First-principles data

## AgCsTe$_2$ [P4/nmm]
the learned potential PET-MAD, at its own relaxed structure and not DFT's results
volume in a learned potential, at its own relaxed structure: 36.01 Å³ per atom
formation energy in a learned potential, at its own relaxed structures: -0.633 eV per atom
energy above rivals in a learned potential, at its own relaxed structures: 18 meV per atom

## ThGe2O6 [C2/m]
r2SCAN results
calculated band gap: 4.41 eV

## rubidium niobate (RbNbO$_3$) [I4/mmm], without spin polarization
r2SCAN results
formation energy: -2.62 eV per atom

## Bi$_2$PbPd [Cmce]
r2SCAN results
magnetic moment: 0.00 μB per atom

## BaFeC$_2$O$_6$ [C2/m]
r2SCAN+U results
volume: 12.5 Å³ per atom

## VCrLiF$_6$ [P$\bar{3}$1c]
r2SCAN+rVV10 results
formation energy: -3.15 eV per atom

## Ni$_5$FeGdSi$_4$ [Amm2]
r2SCAN results
calculated band gap: 0.00 eV

## EuB4O7 [C2]
r2SCAN results
remark: the magnetic order is undecided
magnetic moment: 0.58 μB per atom

## Cs2Sb [I4/m]
r2SCAN+rVV10 results
volume: 52.9 Å³ per atom
measured: Cs2Sb (Pnma): volume 46.27 Å³/atom (diffraction)

## TiNiAs [P-62m]
r2SCAN results
formation energy: -0.80 eV per atom

## CsLiPbTe2 [I-4m2]
r2SCAN results
formation energy: -0.90 eV per atom

## Cd$_3$HgO$_4$ [C2]
r2SCAN results
magnetic moment: 0.00 μB per atom

## Al$_3$Ba$_2$Si [P$\bar{6}$m2]
r2SCAN results
density: 3.57 g/cm³
energy above competing phases: 42 meV/atom
cohesive energy: 3.60 eV/atom
states at Fermi level: 0.57 per eV per atom

## TiLi$_2$TeO$_6$ [R3]
r2SCAN results
volume: 9.8 Å³ per atom

## PbInHgLi [P2/m]
r2SCAN results
formation energy: -0.12 eV per atom

## Sn$_4$CoLa$_2$ [Amm2]
PBEsol+DMFT at 600 K with a fixed double counting, paramagnetic results
paramagnet's gap by DMFT: 0.0 eV
mass enhancement by DMFT: 1.3
electronic heat capacity coefficient γ by DMFT, per formula unit: 12.6 mJ/(mol K²)
largest instantaneous local moment along one axis by DMFT: 1.44 μB
paramagnet's largest lasting local moment along one axis by DMFT: 0.4 μB